Computed values

compound & space group & system & measured & functional & remark & result \\
\hline
trigonal IrZr$_6$Te$_2$ & P31m, #157 & substitutional Hf impurity at the Zr site (HfZr) (14-fold site), 1 in 18 & - & DFT-HSE06 & - & density of states within about 0.4 eV of the Fermi level 0.486 states/eV per atom \\
tetragonal Ni$_5$Co$_4$ & I4/mmm, #139 & (001)-oriented surface, 5.2 Å film & - & HISS & doubtful: the run may have ended in a false, metastable or unconverged electronic or spin state & net magnetic moment 1.38 μB per atom \\
cubic Ni$_2$SiO$_4$ & Fd-3m, #227 & substitutional Pd impurity at the Ni site (PdNi), 1 in 8 & - & PBEsol+DMFT & - & largest lasting moment of a d shell in the paramagnet 1.884 μB; largest instantaneous moment of a d shell 1.914 μB \\
monoclinic Sc$_6$S$_5$ & C2/m, #12 & (110)-oriented surface, 10.3 Å film & - & HISS & doubtful: it includes the strain energy of another functional's geometry & surface energy 1.16 J/m² \\
CaAu5GaGe & Imm2 & - & - & DFT (LDA) & doubtful: it includes the strain energy of another functional's geometry & energy of mixing from CaAu5Ga2 and CaAu5Ge2 in the Immm structure -1.493 meV/atom \\
triclinic KB$_2$BiO$_6$ & P-1, #2 & - & - & DFT-PBEsol & - & volume 13.5 Å³ per atom \\
monoclinic InYBa$_2$Se$_5$ & P2$_1$, #4 & substitutional Te impurity at the Se site (TeSe) (next to 1 Y), 1 in 20 & undoped InYBa2Se5 (Cmc21): band gap = 2.31 eV (powder, diffuse reflectance) & DFT-PBEsol & - & computed widest gap near the Fermi level 0.967 eV; computed gap between filled and empty levels 0.967 eV \\
VCoAs & - & (110) film, about 8 Å thick (on the ordered crystal's own axes), with Fe for the outermost Co & - & DFT-r2SCAN & doubtful & work function 4.56 eV \\
cubic La$_3$Sb & Pm-3m, #221 & neutral N at an interstitial site ($\mathrm{N_{i}}$), 32-atom cell, Sb-rich & - & DFT-PBEsol & - & formation energy -2.25 eV \\
rhombohedral MnNa$_2$TeO$_6$ & R3, #146 & substitutional Cr impurity at the Mn site (CrMn), 1 in 4 & - & DFT-r2SCAN & - & lattice constant a 5.119 Å; lattice constant c 15.84 Å; mean distance from the doped site to its 6 nearest neighbours 1.928 Å; change in volume per atom 0.311 % \\
orthorhombic Ga$_3$In$_3$As$_4$Sb$_2$ & Pmm2, #25 & substitutional Sn impurity at the Sb site (SnSb) (next to 4 In), 1 in 4 & - & DFT-PBEsol & doubtful & substitution energy 0.44 eV \\
orthorhombic CoAgF$_4$ & Cmmm, #65 & - & - & PBEsol+DMFT & not the ground state & largest lasting moment of a d shell in the paramagnet 2.835 μB; largest instantaneous moment of a d shell 2.866 μB \\